Calculated properties

Formula & Symmetry & System & measured & Functional & Remark & Result \\
\hline
zircon-type NdVO$_4$ & - & on the r2SCAN structure & band gap 3.72 eV (zircon, single crystal, optical absorption) & B3LYP & 4f levels left out & calculated band gap 4.81 eV \\
polydymite (Ni$_3$S$_4$) & - & - & - & r²SCAN+rVV10 & - & cohesive energy 4.37 eV per atom \\
h-LuMnO$_3$ & P6$_3$cm, No. 185 & - & - & r²SCAN+U & - & isotropic shear modulus 80.1 GPa; isotropic Young's modulus 209 GPa; isotropic Poisson's ratio 0.302; elastic constant C11 239 GPa; elastic constant C12 125 GPa; elastic constant C13 129 GPa \\
klockmannite CuSe & - & - & formation enthalpy -39.6 kJ/mol, or -0.205 eV per atom (at 298 K, by calorimetry) & PBE & - & formation energy -0.13 eV per atom \\
RbTi2(PO4)3 & R-3c & - & a = 8.35, c = 23.43 Å (rhombohedral) & HSE06+D3 & - & lattice constant a 8.267 Å; lattice constant c 23.510 Å \\
Nb$_2$SnC MAX phase & - & - & - & PBE & - & elastic constant C33 252 GPa; elastic constant C44 95.5 GPa; elastic constant C66 80.0 GPa \\
HoMnO$_3$ & P6$_3$cm, No. 185 & - & volume 12.43 Å³/atom (diffraction) & LAK & - & volume 12.6 Å³ per atom \\
B20 MnSi & - & - & volume 11.82 Å³/atom (diffraction) & revTPSS & - & volume 11.2 Å³ per atom \\
Mg$_7$Si$_4$O$_{14}$(OH)$_2$ & C2, No. 5 & - & - & B3LYP & - & isotropic shear modulus 89.6 GPa; isotropic Young's modulus 220 GPa; isotropic Poisson's ratio 0.230 \\
K$_2$Cd(CN)$_4$ & Fd$\bar{3}$m, No. 227 & - & volume 24.06 Å³/atom (diffraction) & HSE06 & - & volume 24.8 Å³ per atom \\
C15 GdRh$_2$ & - & - & formation enthalpy -196.2 kJ/mol (powder, direct synthesis calorimetry) & r²SCAN & - & formation energy -0.72 eV per atom \\
CoSb2O6 & P42/mnm & - & a = 4.64, c = 9.25 Å (trirutile) & r²SCAN+rVV10 & - & lattice constant a 4.646 Å; lattice constant c 9.318 Å \\